Ti2NbSiC4 (#156), (11-20) surface plane, t_film = 8.1 Å by rMS-RPBEl -> work function 3.20 eV
Al2GaPdLa (#44), (010) surface plane, t_film = 8.7 Å by DFT-HSE06 -> work function 3.92 eV
AgPdCaSi2 (#119), (100) surface plane, t_film = 6.3 Å by r2SCAN+D3(BJ) -> work function 4.16 eV
Pt3Ti (#139), (100) surface plane, t_film = 7.8 Å by DFT-PBEsol -> work function 4.92 eV [experiment: Pt3Ti (Pm-3m): work function 5.02 eV (single crystal, (111) face, ultraviolet photoelectron spectroscopy)]
rock-salt ThC (Fm-3m), (001) surface, 7.9 Å film by rMS-RPBEl -> work function 2.63 eV
WTaAs3 (C2/m), (100) surface, 11.0 Å film by HSE12s -> work function 5.00 eV
MoTaAs2 (#164), (10-10) surface plane, t_film = 8.6 Å by DFT-r2SCAN -> work function 4.63 eV
ordered PtS0.5Te1.5 (#12), atomically thin sheet, layer count 2 by DFT (LDA) -> work function 4.72 eV
Zn5Au (#11), (010) surface plane, t_film = 8.0 Å by DFT-HSE06 -> work function 3.75 eV
CuGe2P3 (#9), (010) surface plane, t_film = 5.7 Å by GAM (remark: doubtful) -> work function 4.99 eV
NiIr2 (#139), (001) surface plane, t_film = 5.4 Å by DFT-PBEsol -> work function 5.69 eV
Ti2Ta2Zn (Fmmm), (100) surface, 3.5 Å film by DFT-HSE06 -> work function 4.15 eV
Nb2TiSe6, Cl substituting for Se (next to 1 Nb and 2 Ti) in a sheet, 1 in 18 by r2SCAN-L -> work function 5.15 eV
Sc3HfC2S2 (P3m1), (11-20) surface, 5.1 Å film by DFT-PBEsol -> work function 3.26 eV
Mn7Zr6 (#166), (10-11) surface plane, t_film = 8.4 Å by HISS (remark: doubtful: the cells may be in different spin or electronic states, so their differences needn't come from the stated change) -> work function 3.48 eV
Ru2YbGe2 (#139), (100) surface plane, t_film = 4.2 Å by r2SCAN+SOC -> work function 4.39 eV
CuAuBa2 (#225), (110) surface plane, t_film = 5.5 Å by DFT-r2SCAN -> work function 2.11 eV
SrRh2As2 (I4/mmm), (101) surface, 15.2 Å film by DFT-HSE06 -> work function 4.30 eV
AlRuZr (#63), (100) surface plane, t_film = 8.2 Å by r2SCAN+SOC -> work function 4.32 eV
In2AgSc3 (#123), (110) surface plane, t_film = 7.1 Å by DFT (LDA) -> work function 3.63 eV
CuMgCa (#14), (010) surface plane, t_film = 8.5 Å by DFT-PBEsol -> work function 3.21 eV
SrCaGa2 (Amm2), (010) surface, 4.1 Å film by DFT-PBEsol -> work function 2.31 eV
V5Ge (Cmmm), (010) surface, 18.4 Å film by HSEsol+SOC -> work function 4.98 eV
uranium monoantimonide (#225), (001) surface plane, t_film = 9.1 Å by DFT (LDA) -> work function 3.84 eV